Simulation summary

With hybrid DFT (HSE06), we obtain for SrTa4O11 [P6322] a volume per atom of 13.1 Å³ per atom. Experimentally, it has a volume of 13.05 Å³/atom (295 K, diffraction).

With r²SCAN+rVV10, we obtain for LaHg₂Te [Cmcm] a calculated energy band gap of 0.00 eV.

With DFT (r2SCAN), we obtain for Nd₂Ru₃IrB₄ [P4̄m2] a theoretical density of 8.97 g/cm³, a decomposition energy (negative if stable) of 46 meV atom⁻¹ and a density of states at the Fermi level of 0.42 per eV per atom.

With r²SCAN+rVV10, we obtain for PbZrO4 [P-421m] a highest AO figure of merit for longitudinal acoustic waves of 2.87 10⁻¹⁵ s³/kg, a maximum Brillouin figure of merit n⁷p²/(ρv) of 256.4 10⁻⁹ m² s/kg, a pressure dependence of the mean index of refraction d⟨n⟩/dP of -1.46 10⁻³ per GPa and a maximum stress-optic coefficient of 3.15 per TPa.

Calculations on CaAu6Bi2 [P3m1] with r²SCAN+rVV10 yield a ratio of the second-largest to the largest principal plasma energy of 1, an integrated solar absorptance A_sol of an optically flat surface of 41 %, a luminous transmittance in daylight (10 nm film) of 16 %, a −ε_1/ε_2 at 633 nm of 0.00, a reflectance at 633 nm of 58 % and a 633 nm reflectivity contrast between light polarizations of 2 points.

Calculations on TiMoB [Cmcm] with DFT (r2SCAN) yield a B_0 of 233 GPa.

With Boltzmann equation in the hybrid HSE06, we obtain for NaPtGaO₄ [Imma] (temperature: 300) an orientation-averaged phonon thermal conductivity at 300 K calculated with the HSE06 hybrid functional of 24.1 W/mK, a smallest principal value of the HSE06 BTE lattice thermal conductivity tensor at 300 K of 18.80 W/mK, a κ_ph anisotropy ratio (max/min, 300 K, HSE06-BTE) of 1.80, an avg. phonon linewidth/frequency (300 K, BTE, HSE06) of 0.92 % and a relative coherence contribution to the lattice thermal conductivity at 300 K (BTE, HSE06) of 1.22 %.

Calculations on La₂Zn₂O₅ [Pnma] with DD-RSH-CAM with spin-orbit coupling yield a calculated DD-RSH-CAM minimum direct gap minus fundamental gap of 0.00 eV.

Calculations on Hf₂AlSi₂ [Immm] with DFT (r2SCAN) yield a ΔE_f of -0.67 eV/atom.

With DFT (r2SCAN), we obtain for ScNi₈P₂ [C2/m] a B_0 of 199 GPa.

Calculations on BaGe2P2 [P42mc] with hybrid DFT (HSE06) yield a BTE-calculated κ_latt in the direction of easiest heat flow at 300 K (DFT-HSE06) of 2.19 W/mK.

Calculations on calcite lutetium orthoborate(011̄2) surface with DFT (r2SCAN) yield an E_surf of 1.15 J/m².

Calculations on BaSi₄O₉ [P321] with hybrid DFT (HSE06) yield a cutoff MFP giving half of the total lattice thermal conductivity at 300 K by the BTE with the HSE06 hybrid functional of 16.8 nm and a fractional four-phonon scattering rate Γ_4/Γ_tot of heat-carrying phonons at 300 K from the HSE06 Boltzmann transport equation (BTE) of 6.5 %.

Calculations on TlAlSiO₄ [Pnma] with DFT (r2SCAN) yield a modulus of rigidity of 34 GPa and a Young's modulus E of 87 GPa.

Calculations on ordered HgTe₀.₈S₀.₂ [R3m] with r²SCAN+rVV10 yield a B_0 of 45 GPa.

Calculations on L12 HfIr₃(211) surface with DFT (r2SCAN) yield a work function φ of 4.55 eV.

With DFT (r2SCAN), we obtain for MgHfPd [P4/nmm] a volume per atom of 18.4 Å³ per atom.

Calculations on Mg3MoO6 [R3] with r²SCAN+rVV10 yield a frequency of the most intense Raman mode above 50 cm⁻¹ of 795 cm-1, a Raman scattering efficiency of the strongest peak above 50 cm⁻¹ of 328.0 10⁻⁹ per cm and steradian, a Raman efficiency summed over all non-longitudinal modes above 50 cm⁻¹ of 1084.6 10⁻⁹ per cm and steradian, an area of the most intense Raman band as a percentage of the total spectral area of 30 % and a maximum zone-center phonon frequency without the nonanalytic correction of 795 cm-1.

With DFT (r2SCAN), we obtain for Ru2Al3 [I4/mmm] a net magnetic moment μ of 0.00 Bohr magnetons per atom.

Calculations on ThGeO4 [I41/amd] (start: r²SCAN, carriers: electrons) with G0W0 from r²SCAN, with spin-orbit coupling where it matters, at 300 K yield a G0W0 electron density-of-states effective mass of 0.31 m₀.

With DFT (r2SCAN), we obtain for LiCoMnO4 [Imma] an energy gain of noncollinear order over the lowest collinear state of 0.0 meV per magnetic atom, a stabilisation energy of non-collinear magnetic order at fixed crystal structure of 0.0 meV per magnetic atom, an energy gain of noncoplanar order over the lowest coplanar or collinear state of 0.0 meV per magnetic atom, a stabilisation energy of the lowest-energy order found (collinear or non-collinear) with respect to the candidate's own magnetic order of 0.0 meV per magnetic atom, a net magnetisation per magnetic atom with non-collinear spins allowed of 0.00 Bohr magnetons and a net magnetization μ₀M with unconstrained spin directions of 0.00 T.

With DFT (r2SCAN), we obtain for the (011̄2) surface of lutetium oxysulphide (Lu₂O₂S) [P3̄m1] an E_surf of 1.12 J/m².

Calculations on Ca2PdCu [P21/m] with DFT (r2SCAN) yield a theoretical density of 4.42 g/cm³, a decomposition energy (negative if stable) of 8 meV atom⁻¹, an E_coh of 3.47 eV/atom and a density of states at the Fermi level of 0.37 per eV per atom.

With hybrid DFT (HSE06), we obtain for Cu₂AlBSe₄ [I4̄] a calculated lowest direct bandgap of 2.64 eV and a calculated band gap with SOC of 2.59 eV.